DFT results

At the DFT-PBEsol level, the point defect Sb(Ge) in phenacite-type germanium nitride (1 out of 12) (remark: doubtful) shows a calculated widest gap near the Fermi level of 1.430 eV. According to DFT-PBEsol, a (110)-oriented film of AlBBe (thickness ≈ 9 Å, Mg substituted for the outermost Al) has a mean distance to the nearest neighbour of 2.092 Å, a height between the outermost atoms of 7.756 Å and a distance from a replaced site to the nearest atom of the rest of the film of 2.328 Å. At the DFT-PBE level, the (010) surface of GaAlN2 (Pmc21) (10.9 Å film) shows an ionization potential of 5.80 eV. At the B3LYP level, In2Ga2ScAlN6 (P1) shows a calculated band gap of 3.63 eV. At the rev-vdW-DF2 level, the point defect As(i)^0 in trigonal As2Ga3P (P3m1) (supercell size: 36 atoms, reference: pure elements) (remark: doubtful: it includes the strain energy of another functional's geometry) shows a defect formation energy of 2.91 eV. At the DFT-PBEsol level, a (010) slab of orthorhombic Al2N3Ru (Pmmn) (6.2 Å thick film) shows a calculated band gap of 0.00 eV. At the HSE06@PBE level, a 2D sheet of orthorhombic tin monoxide (Pmn2_1) (2L) shows a calculated band gap of 2.87 eV. When SnO (P4/nmm) is measured, the optical gap is 4.2 eV (nanostructure, 1 layer, electron energy-loss onset). According to DFT (LDA), I substituting for Se (next to 3 Sn) in SnPtSe4 (P-3m1) (1 in 16) (remark: doubtful: it includes the strain energy of another functional's geometry) has a substitution energy of -0.13 eV. According to DFT-PBE, the point defect Si(Ga) in rhombohedral Al3GaO6 (R3) (1 out of 4) (remark: doubtful: it includes the strain energy of another functional's geometry) has a substitution energy of 1.45 eV. According to DFT-PBEsol, TaNbCN (P3m1) has a lattice constant a of 3.232 Å and a lattice constant c of 5.877 Å. At the DFT-PBEsol level, the point defect Ag(Ru) (site 2 of 3) in hexagonal IrRu5 (P-6m2) (with 20% silver) (remark: doubtful: the average over energy may be far from the value at the Fermi level itself, and can even change the other way) shows a density of states within about 0.4 eV of the Fermi level of 0.909 states/eV per atom. According to B3LYP, the point defect Vac(Al)^0 in trigonal lithium aluminum disulfide (P3m1) (calculated in a cell of 36 atoms) has a calculated widest gap near the Fermi level of 1.796 eV and a calculated gap between filled and empty levels of 1.012 eV. At the DFT (r2SCAN) level, the point defect B(Si) (next to 1 C) in tetragonal CSi6Sn (P-42m) (1 out of 24) shows a density of states within about 0.4 eV of the Fermi level of 0.185 states/eV per atom. According to DFT-PBEsol, the point defect Vac(Ta)^0 in cubic C4HfTa3 (Pm-3m) (supercell size: 32 atoms, reference: pure elements) (remark: doubtful: it includes the strain energy of another functional's geometry) has a defect formation energy of 5.30 eV. At the hybrid DFT (HSE06) level, the (010) surface of HfZrO4 (P21/m) (7.1 Å film) shows an electron affinity of 1.75 eV. At the r2SCAN+D3(BJ) level, tetragonal molybdenum trisulfide (P4/ncc) shows an energy of formation of -0.52 eV per atom. When MoS3 (phase not stated) is measured, the formation enthalpy is -0.663 eV/atom (298 K). At the DFT-PBEsol level, hexagonal AlLi2SnSr2 (P6_3mc) shows a density of states within about 0.4 eV of the Fermi level of 0.425 states/eV per atom and an energy of mixing from SrLiSn and SrLiAl in the P63/mmc structure of -10.52 meV/atom. According to DFT-PBE, rhombohedral Al4InSb5 (R3m) has a mean electron mass of 0.05 electron masses. At the hybrid DFT (HSE06) level, the point defect Vac(Si)^0 (next to 4 Sn) in trigonal Ge3SiSn2 (P3m1) (calculated in a cell of 36 atoms) (remark: doubtful) shows a net spin moment of the cell of 0.500 μB and a largest spin moment on one atom of 0.048 μB. At the DFT-PBEsol level, tetragonal Hg2MgTe4Zn (I-4) shows a density of 6.421 g/cm³, a mean distance to the nearest neighbour of 2.696 Å, a lattice constant a of 6.362 Å, a lattice constant c of 12.79 Å, a mean distance from Zn to its 4 nearest neighbours of 2.631 Å and a mean distance from Hg to its 4 nearest neighbours of 2.819 Å. At the DFT-PBEsol level, monoclinic Ge7Pd6Pt2Si (Cm) shows a density of states within about 0.4 eV of the Fermi level of 0.279 states/eV per atom and an energy of mixing from PtPd3Si4 and PtPd3Ge4 in the Cmc21 structure of 2.190 meV/atom. According to optB88-vdW, a (11-20) slab of hexagonal HfN2Zr (P-6m2) (4.7 Å thick film) has a work function of 3.87 eV. According to DFT (LDA), a (010) slab of orthorhombic MgO2Zn (Pmc2_1) (11.4 Å thick film) (remark: doubtful: it includes the strain energy of another functional's geometry) has a surface energy of 1.16 J/m². At the WC level, a (100) slab of orthorhombic Al2AsP (Pmn2_1) (3.9 Å thick film) shows an ionization potential of 5.83 eV.